Simulation summary

Crystal  Space group  Case  observed  Theory  Result
GaAgSe$_{2}$  P3m1  -  GaAgSe2 (I-42d): volume 24.42 Å³/atom (diffraction)  rev-vdW-DF2  atomic volume 22.1 A^3/atom
La$_{2}$NaC$_{3}$O$_{9}$F  P$\bar{6}$m2  -  -  r2SCAN  atomic volume 12.2 A^3/atom
Ga$_{5}$N$_{4}$As  I$\bar{4}$m2  -  -  PET-OMAD-S (machine-learned potential)  elastic stiffness constant C$_{44}$ 81.20 GPa; Poisson's ratio (Voigt–Reuss–Hill average) 0.305; Vickers hardness (empirical model) 9.698 GPa; longitudinal sound speed in the polycrystalline material 6.156 km/s; S-wave velocity of the polycrystalline material 3.261 km/s; Debye temperature from elastic constants 459.3 K
SnNi$_{3}$Ca$_{2}$  R$\bar{3}$m  -  -  SevenNet-l3i5 (machine-learned potential)  K$_{0}$ 81 GPa
Ta$_{2}$VN$_{3}$  R32  -  -  MS-PBEl  atomic volume 10.1 A^3/atom
GaCuLaMg  F$\bar{4}$3m  -  -  r2SCAN  ΔH$_{f}$ -0.33 eV atom⁻¹
IrO$_{2}$  P4$_{2}$/mnm  -  resistivity 50 μΩ cm (300 K)  r2SCAN  resistivity ρ at 300 K 8.5 uOhm cm
chalcopyrite BeSiAs2  I-42d  -  -  MS-B86bl  atomic volume 19.3 A^3/atom
perovskite ZnKF$_{3}$  Pm$\bar{3}$m  P = 5 GPa  -  HISS  computed energy band gap 7.61 eV
GaV$_{4}$Ge  P4/mmm  -  -  r2SCAN  electronic density of states near the Fermi level (within about 0.2 eV) 0.713 states/eV per atom
Ba$_{2}$P$_{2}$O$_{7}$  C2/m  -  -  r2SCAN  lowest optical-branch frequency at the BZ center (negative for an imaginary mode) -58.54 1/cm; average ε$_{∞}$ 2.645; n$_{avg}$ (long-wavelength limit, mean over directions) 1.627
HfBaN$_{2}$  P4/nmm  -  -  HSE06  lowest optical-branch frequency at the BZ center (negative for an imaginary mode) 68.90 1/cm